Computed values

C12H9NOS2 (P2_1/c) by HSE06+D3(BJ) (remark: doubtful: the cell isn't fully relaxed) → calculated E_g^dir 3.614 eV, orientationally averaged effective hole mass (harmonic average) 1.877 mₑ
C7H5NO5 (P-1), (001) plane strained biaxially by +1.5%, remaining dimensions unchanged by r2SCANh → calculated E_g^dir 3.550 eV
AgCuSb2Se4 (Pmn2_1), at the lattice parameters of CuAgSb2S4 by mTASK → calculated E_g^dir 1.209 eV
silver(I) sulfite (Ag2SO3) (P2_1/c) by HSE06 hybrid DFT → calculated E_g^dir 3.578 eV; vs lab value: optical gap 3.31 eV (powder, UV-vis diffuse reflectance)
strontium lead tin oxide Sr3PbSn2O9 (P-3m1) by DFT (PBEsol) → calculated E_g^dir 0.497 eV
C6H18N8O6S2 (P-1), -1.2% biaxial strain in the (001) plane by HSEsol → calculated E_g^dir 4.227 eV
sodium hexafluorotantalate (NaTaF6) (Fm-3m) by HSE06 hybrid DFT → calculated E_g^dir 8.598 eV
Al3Cu3SeS5 (P31m), on the lattice of Sc3Cu3SeS5 by r2SCAN meta-GGA → calculated E_g^dir 1.375 eV
Sr2OTe (P4/nmm), P = 2 GPa by DFT (PBEsol) → calculated E_g^dir 1.750 eV
TiSi4C5 (R3m), [1-100] axis strained uniaxially by -1% by DFT-LDA → calculated E_g^dir 1.156 eV
yttrium indium gallium oxide Y4In3GaO12 (P-1) by GW (G0W0 from r2SCAN) → calculated E_g^dir 4.649 eV
Ga2Te5 (I4/m), +2% uniaxial strain along [100] by DSH → calculated E_g^dir 1.841 eV; vs lab value: Ga2Te5 (I4/m): smallest direct gap 1.36 eV (film, optical absorption corrected for scattering)
Ta2Na2Se3S (P3m1), +1% (0001) biaxial strain by r2SCAN meta-GGA → calculated E_g^dir 1.040 eV
1T-platinum disulphide by rVV10 → calculated E_g^dir 0.689 eV
ZrTiSe2H2Br2 (R3m) by rev-vdW-DF2 → calculated E_g^dir 1.272 eV
C9H6FeO8 (P-1) by HSE06+D3(BJ) → calculated E_g^dir 3.674 eV
LaAlS3 (R-3c), -1.5% uniaxial strain along [1-100] by MN15 (remark: doubtful: the cells may differ in a second way, such as a distortion that only some of them made, so their differences needn't come from the stated change) → calculated E_g^dir 4.081 eV
CdClI (C2/m) by HSE06+D3(BJ) → calculated E_g^dir 3.678 eV, orientationally averaged effective hole mass (harmonic average) 0.837 mₑ
PbGeTeO6 (P-6c2) by r2SCAN meta-GGA → calculated E_g^dir 3.135 eV
copper rhodium tin selenide CuRhSnSe4 (Imma) by PBE0 → calculated E_g^dir 1.593 eV
Zn3HgSSe3 (Cm), -1.2% (001) biaxial strain by HSE06 hybrid DFT → calculated E_g^dir 1.581 eV
dimagnesium silicate (Mg2SiO4) (Cmc2_1) by revTPSS → calculated E_g^dir 4.980 eV; vs lab value: Mg2SiO4 (forsterite, Pnma): band gap 8.4 eV (single crystal)
CuAg3Zn2Si2S8 (P1), +2% uniaxial strain along [010], other dimensions held by HSE06 hybrid DFT → calculated E_g^dir 2.487 eV
Ta2BaSe2S4 (Cm), P = 1 GPa by HSE06 hybrid DFT → calculated E_g^dir 1.812 eV, orientationally averaged effective hole mass (harmonic average) 0.499 mₑ